{"formula": "ordered In0.75Ga0.25N", "sg": "P-43m", "case": "ε_biax = -0.75% in the (001) plane", "xc": "GFN1-xTB (tight binding)", "volume per atom [Å3/atom]": 16.0}
{"formula": "ordered AlP0.6As0.4", "sg": "I-4m2", "xc": "PBEsol", "volume per atom [Å3/atom]": 21.4}
{"formula": "TaTe4 (tantalum tetratelluride)", "sg": "P4/mcc", "xc": "SCAN", "volume per atom [Å3/atom]": 29.5, "measured": "TaTe4 (P4cc): volume 28.89 Å³/atom (diffraction)"}
{"formula": "O6Si2Sn", "sg": "C222", "xc": "SevenNet-l3i5 (machine-learned potential)", "volume per atom [Å3/atom]": 16.5}
{"formula": "AlGa2Sb3", "sg": "Imm2", "xc": "HSE06@PBE", "calculated band-gap energy [eV]": 0.79}
{"formula": "BFeMo", "sg": "Fmmm", "case": "ε_biax = +2% in the (001) plane", "xc": "PBE", "mean density of states in a window of roughly ±0.4 eV centred on EF [states/eV per atom]": 0.681, "largest local spin magnetic moment μ_spin [μB]": 2.084, "energy relative to the unstrained structure [meV/atom]": 10.67, "average in-plane stress (tensile positive) [GPa]": 7.654}
{"formula": "ordered SnMoS3.5Se0.5", "sg": "Pm", "xc": "LDA", "mean density of states in a window of roughly ±0.4 eV centred on EF [states/eV per atom]": 0.362}
{"formula": "CdPbS2", "sg": "P3m1", "xc": "MACE-MPA-0 (machine-learned potential)", "formation energy from the elements [eV atom⁻¹]": -0.49}